First-principles data

Hf2V4CN5 (No. 156) by PET-MAD-S 1.6 (machine-learned potential) → C44 177.2 GPa, ν_VRH 0.282, longitudinal sound speed in the polycrystalline material 7.054 km/s, polycrystalline shear wave velocity 3.886 km/s, ΘD (elastic) 604.4 K
zinc-blende SiGe, ε_biax = -1% in the (110) plane by r2SCAN meta-GGA → total energy per atom referenced to zero strain 2.868 meV/atom, avg. in-plane stress (+ = tension) -2.061 GPa
HgCd5S4Te2 (R3) by HSE06 hybrid DFT (remark: without LO-TO splitting) → highest Γ-point phonon frequency 272 1/cm
La7In (No. 225), uniaxially strained by +4.5% along [110], zero transverse strain by r2SCAN meta-GGA (remark: without LO-TO splitting) → highest Γ-point phonon frequency 87 1/cm
KFeO6Cl (No. 149) by TM (remark: doubtful) → hole eff. mass (directional harmonic avg.) 1.837 m₀
BaLaTe2 (R-3m), +2% biaxial strain in the (0001) plane by r2SCAN meta-GGA → min. optical phonon freq. at Γ (imag. as negative) 81.80 1/cm
In2GaN2As (No. 156), [1-100], [11-20] shear strain component = +1.5% by r2SCAN meta-GGA → ⟨dNN⟩ 2.132 Å, shortest In nearest-neighbour distance 2.168 Å, maximum distance from In to its first-shell neighbors 2.230 Å
Hf4AuZnN2 (P-6m2) by r2SCAN meta-GGA → a-axis lattice constant 3.233 Å, c-axis lattice parameter 13.87 Å, density ρ 13.29 g/cm3, ⟨dNN⟩ 2.407 Å
Cs2BaSrF6 (No. 225) by r2SCAN meta-GGA → max. Γ phonon freq. (computed cell) 438.8 1/cm
LaGaSe2 (Pmn21) by GGA-PBEsol → average volume per atom 24 Å3/atom
ilmenite LN, [1-100], [11-20] shear strain component = +3% by PET-OMat-S (machine-learned potential) (remark: without LO-TO splitting) → highest Γ-point phonon frequency 753 1/cm; vs experiment: unstrained LiNbO3 (R-3): highest zone-centre phonon 738 cm⁻¹ (powder, Raman scattering)
α-mercuric sulfide by r2SCAN+D3(BJ) → ⟨dNN⟩ 2.388 Å, c-axis lattice parameter 9.555 Å, minimum Hg–neighbor distance d_min 2.388 Å; vs experiment: a = 4.146, c = 9.497 Å (cinnabar)
Ca4N2ClI (R-3m) by r2SCAN+D3(BJ)-ATM → average volume per atom 21 Å3/atom
Ca2In2I3Cl3 (No. 8) by SevenNet-l3i5 (machine-learned potential) → polycrystalline shear wave velocity 1.364 km/s, ΘD (elastic) 136.2 K
SrCaTe2 (No. 123) by r2SCAN meta-GGA → average volume per atom 35 Å3/atom
Pb4SSe2Te (No. 10), ε_biax = -1.6% in the (001) plane by r2SCAN meta-GGA → min. optical phonon freq. at Γ (imag. as negative) -54.74 1/cm